First-principles data

r²SCAN predicts that Ge3SnSi2N8 (Pm) (remark: doubtful: it includes the strain energy of another functional's geometry) has an enthalpy of formation of -0.4 eV per atom.
r²SCAN predicts that PbSnSeTe (R3m) (remark: doubtful: it includes the strain energy of another functional's geometry) has an enthalpy of formation of -0.5 eV per atom.
GGA-PBEsol predicts that Tl3InGa2C3 (P-62m) has an enthalpy of formation of 0.8 eV per atom.
LDA predicts that ZrMoN2 (P-6m2) (remark: doubtful: it includes the strain energy of another functional's geometry) has an enthalpy of formation of -1.5 eV per atom.
PET-OMat-S (machine-learned potential) predicts that HfTiTe10 (Amm2) (remark: doubtful: it includes the strain energy of another functional's geometry) has an enthalpy of formation of -0.4 eV per atom.
LDA gives InGaSeTe (R3m) (remark: doubtful: it includes the strain energy of another functional's geometry) an enthalpy of formation of -0.3 eV per atom.
LDA gives GeBi2Te4 (R-3m) an enthalpy of formation of -0.2 eV per atom. Experimentally, it has a formation enthalpy of -149.8 kJ/mol (powder, 298 K, EMF of concentration cells).
PET-OMAD-S (machine-learned potential) gives Ag5Cl3I2 (Immm) an enthalpy of formation of -0.3 eV per atom.
PBE+D3(BJ) predicts that Cs3CuO (P63/mmc) has an enthalpy of formation of -0.4 eV per atom.
GGA-PBEsol predicts that Mn3W (Fm-3m) has an enthalpy of formation of 0.1 eV per atom.
r²SCAN predicts that NaLaZrTiO6 (P2/m) has an enthalpy of formation of -3.4 eV per atom.
GGA-PBEsol gives Ga5N2As3 (C2) an enthalpy of formation of -0.3 eV per atom.